Formula  Space group  Case  Functional  Remark  Result  experiment
hexagonal diamond Si  No. 194  (11-20)-plane biaxial strain: -3.6%  HSE06  doubtful: the gap is so narrow that the bands may be crossed or inverted  calculated minimum vertical band gap 1.152 eV  unstrained Si (Fd-3m): smallest direct gap 3.4 eV (298 K, at Γ)
RbPbBi  No. 186  -  B3PW91  -  calculated minimum vertical band gap 0.888 eV  -
Cu4InGaAl2S8  No. 38  uniaxial ε_[100] = +2%, ε⊥ = 0  PBEsol+D3  -  calculated minimum vertical band gap 0.722 eV  -
ZrPt2Se6  No. 12  -  r2SCAN  -  calculated minimum vertical band gap 0.865 eV  -
BaZrSn2O7  No. 5  -  PBEsol  -  calculated minimum vertical band gap 2.418 eV  -
ZnAl2Se4  No. 166  +3% equibiaxial strain in (0001), other strain components zero  HSE06+D3  -  calculated minimum vertical band gap 1.932 eV; hole effective mass (harmonic mean over directions) 0.739 m₀; E_strain 16.52 meV/atom; average in-plane normal stress (+ tensile, − compressive) 3.599 GPa  unstrained ZnAl2Se4 (I-4): band gap 3.52 eV (13 K, optical energy gap)
Pb9Sb8S21  No. 15  -  HSE06  -  calculated minimum vertical band gap 2.341 eV  band gap 1.5 eV (powder, diffuse reflectance absorption edge)
Ga3Al2P4Sb  Imm2  -  HSE06  -  calculated minimum vertical band gap 1.578 eV  -